Computed values

- BiSbSeTe2, sheet: DFT-PBEsol unit cell dimension a 4.210 Å, ⟨d_NN⟩ 2.996 Å, vertical height h between the lowest and highest atoms 7.116 Å, shortest Te–neighbor distance in the first coordination shell 2.973 Å, distance from tellurium to the furthest atom in its first coordination sphere 3.020 Å
- ordered CdS0.875Se0.125 in P3m1, +1.5% [1-100] uniaxial strain: DFT (LDA) unit cell dimension a 4.138 Å, c-axis lattice parameter 26.68 Å, volumetric mass density 5.104 g cm⁻³, ⟨d_NN⟩ 2.506 Å, shortest S–neighbor distance in the first coordination shell 2.492 Å, distance from sulfur to the furthest atom in its first coordination sphere 2.509 Å
- LaRhGe3 in I4mm, -3% biaxial strain in the (110) plane: DFT-r2SCAN unit cell dimension a 4.436 Å, c-axis lattice parameter 9.775 Å, volumetric mass density 7.950 g cm⁻³, ⟨d_NN⟩ 2.557 Å, shortest La–neighbor distance in the first coordination shell 3.160 Å, distance from lanthanum to the furthest atom in its first coordination sphere 3.571 Å [measured: unstrained LaRhGe3 (I4mm): a = 4.42, c = 10.046 Å (300 K, neutron powder diffraction)]
- W3MoS2Se6 in P3m1, -1.2% [11-20] uniaxial strain: PBE+D3(BJ) unit cell dimension a 3.239 Å, c-axis lattice parameter 25.24 Å, volumetric mass density 8.644 g cm⁻³, ⟨d_NN⟩ 2.485 Å, shortest Mo–neighbor distance in the first coordination shell 2.513 Å, distance from molybdenum to the furthest atom in its first coordination sphere 2.523 Å
- NaLaZn2Cd2P4 in Pm: DFT-PBEsol unit cell dimension a 7.019 Å, b-axis lattice constant 4.157 Å, c-axis lattice parameter 7.141 Å, volumetric mass density 5.111 g cm⁻³, ⟨d_NN⟩ 2.579 Å, β (conventional cell) 90.48 °
- Cu4In3GaO8 in P-3m1, (0001) plane strained biaxially by +1.5%: DFT-PBEsol unit cell dimension a 3.273 Å, c-axis lattice parameter 22.89 Å, volumetric mass density 6.225 g cm⁻³, ⟨d_NN⟩ 1.909 Å, shortest Cu–neighbor distance in the first coordination shell 1.825 Å, distance from copper to the furthest atom in its first coordination sphere 1.827 Å
- Zr2Co2PSb in R3m: DFT-PBE unit cell dimension a 4.170 Å, c-axis lattice parameter 20.56 Å, volumetric mass density 7.290 g cm⁻³, ⟨d_NN⟩ 2.464 Å, shortest Sb–neighbor distance in the first coordination shell 2.593 Å, distance from antimony to the furthest atom in its first coordination sphere 2.628 Å
- Ni2GeO4 in Fd-3m, spins ferromagnetic: DFT-PBEsol unit cell dimension a 8.200 Å, volumetric mass density 6.121 g cm⁻³, ⟨d_NN⟩ 1.866 Å [measured: Ni2GeO4 (spinel, Fd-3m): a = 8.2 Å]